First-principles data

Formula & Space group & Method & V/N [Å³ per atom] & observed \\
\hline
AlGaInN$_3$ & P2$_1$ & SevenNet-l3i5 (machine-learned potential) & 13 & - \\
Al$_2$As$_3$Ga$_4$P$_2$Sb & Cm & r²SCAN & 23 & - \\
CuPt-ordered GaInSb$_2$ & R3m & PBE & 33 & - \\
Al$_2$AsGa$_4$P$_5$ & P1 & PBEsol+D3 & 21 & - \\
Ta2NbV3N6 & P-6 & PBEsol & 10 & - \\
zinc-blende indium arsenide & - & PBE & 30 & volume 27.79 Å³/atom (diffraction) \\
In$_4$S$_3$Se & Pm & PET-MAD-S 1.6+D3(BJ) (machine-learned potential) & 25 & - \\
alpha-cristobalite silica & P4$_1$2$_1$2 & MACE-MPA-0 (machine-learned potential) & 16 & volume 14.40 Å³/atom (338 K, diffraction) \\
AsBi$_4$BrSeTe$_3$ & Cm & PET-OMat-S+D3(BJ) (machine-learned potential) & 31 & - \\
AuCuSn$_2$ & P$\bar{3}$m1 & PET-OMAD-S (machine-learned potential) & 20 & - \\
Ca2Mg2CdCuS6 & P31m & PET-OMat-S (machine-learned potential) & 22 & - \\
HfSe$_4$Ta & P2/m & PBE+D3(BJ) & 22 & - \\
Pb6S5Se & P2/m & PBE & 28 & - \\
K3SO2 & P3 & SevenNet-l3i5 (machine-learned potential) & 23 & - \\
BiBrO$_4$Sc$_2$ & P4/mmm & MACE-MPA-0 (machine-learned potential) & 19 & - \\
rhodium & Fm$\bar{3}$m & PET-OMAD-S (machine-learned potential) & 13 & volume 13.75 Å³/atom (diffraction) \\
GeO$_4$Si & C222$_1$ & SevenNet-l3i5 (machine-learned potential) & 15 & - \\
C$_3$In$_3$Sc & P$\bar{6}$m2 & PET-OMat-S (machine-learned potential) & 18 & - \\
AlIn$_3$N$_4$ & P$\bar{4}$3m & PBE & 15 & - \\
CoNi$_2$Si$_6$ & Immm & PBE & 13 & - \\
cubic tungsten trioxide & - & PBE & 14 & WO3 (P21/c): volume 13.24 Å³/atom (diffraction) \\
MgCd2HgSe4 & Cm & PET-MAD-S 1.6 (machine-learned potential) & 28 & - \\
Mg$_4$P$_4$PbSn & I$\bar{4}$2m & MACE-MPA-0 (machine-learned potential) & 22 & - \\
CeO$_6$SnSr$_2$ & P4/mmm & MACE-MPA-0 (machine-learned potential) & 16 & - \\
InN$_4$Y$_3$ & R$\bar{3}$m & PET-OMAD-S (machine-learned potential) & 14 & - \\
KNa3H4 & Pm-3m & PBEsol+D3 & 16 & - \\
AsLi$_2$PZn$_2$ & P$\bar{4}$m2 & PBEsol+D3 & 16 & - \\
LuNi2B2C & I4/mmm & PET-OMat-S (machine-learned potential) & 11 & - \\
RuNbO4 & Cmmm & PBEsol & 11 & - \\
Al$_2$As$_5$GaSb$_2$ & Cm & PBEsol & 25 & - \\
Cs$_2$H$_6$Mn & Fm$\bar{3}$m & PBE & 21 & - \\
HfO$_6$Sr$_2$Ti & P4/mmm & PBEsol & 13 & - \\